Simulation summary

| formula | symmetry | functional | remark | speed of sound (longitudinal, polycrystalline) [km/s] | transverse wave speed c$_T$ in a polycrystalline solid [km/s] | θ$_D$ from the mean sound velocity [K] | experiment |
|---|---|---|---|---|---|---|---|
| CaCu$_3$Si$_2$Ge$_2$O$_{12}$ | No. 12 | GGA-PBEsol | - | 8.637 | 5.021 | 800.1 | - |
| InAl$_2$NP$_2$ | No. 44 | GGA-PBEsol | - | 6.656 | 3.622 | 457.5 | - |
| ordered Ta$_{0.5}$Nb$_{1.5}$Se$_{1.5}$S$_{1.5}$ | No. 6 | GGA-PBEsol | - | 4.768 | 2.691 | 337.3 | - |
| γ-nickel(II) orthosilicate | - | rigid-ion Morse (force field) | - | 8.126 | 4.564 | 714.9 | longitudinal speed of sound 8.21 km/s (spinel, polycrystal, sample density 5.12 g/cm3), transverse speed of sound 4.5 km/s (spinel, polycrystal, sample density 5.12 g/cm3), Debye temperature 708 K (single crystal, from elastic constants, mean sound speed from measured single-crystal elastic constants) |
| YTi$_3$O$_6$ | No. 146 | GGA-PBEsol | - | 7.651 | 3.695 | 555.2 | - |
| MnFeGe | No. 59 | GGA-PBEsol | - | 5.384 | 2.594 | 373.0 | - |
| Ga$_4$B$_2$N$_4$AsP | No. 8 | SevenNet-0 (machine-learned potential) | - | 5.272 | 2.391 | 348.1 | - |
| Ti$_2$WCo | No. 65 | vdW-DF2 | - | 5.035 | 2.464 | 330.7 | - |
| Cr3Co | Cmcm | GGA-PBEsol | doubtful | 7.134 | 3.910 | 581.7 | - |
| Sr2HfZrO6 | P4/m | r²SCAN | - | 6.803 | 3.981 | 547.7 | - |
| Ti$_2$TaSi$_5$Ge | No. 1 | GGA-PBEsol | - | 7.382 | 4.633 | 626.8 | - |
| Ti$_6$Sn$_2$O | No. 225 | SevenNet-l3i5 (machine-learned potential) | doubtful: the cell is unstable against strain in DFT | 5.349 | 2.500 | 331.2 | - |
| manganese tetraboride | No. 58 | r²SCAN | - | 11.82 | 7.617 | 1289 | MnB4 (monoclinic, P21/c): Debye temperature 1095 K (calorimetric, thermal-relaxation calorimetry) |
| ordered Ta$_{1.5}$Nb$_{0.5}$NiSi$_2$ | No. 8 | GGA-PBEsol | - | 6.296 | 3.647 | 501.6 | - |
| As1 Li2 S2 Se2 Tl1 | Fmm2 | GGA-PBEsol | - | 3.074 | 1.645 | 193.0 | - |
| strontium nitride hydride | No. 227 | GGA-PBEsol | - | 4.734 | 2.874 | 354.0 | - |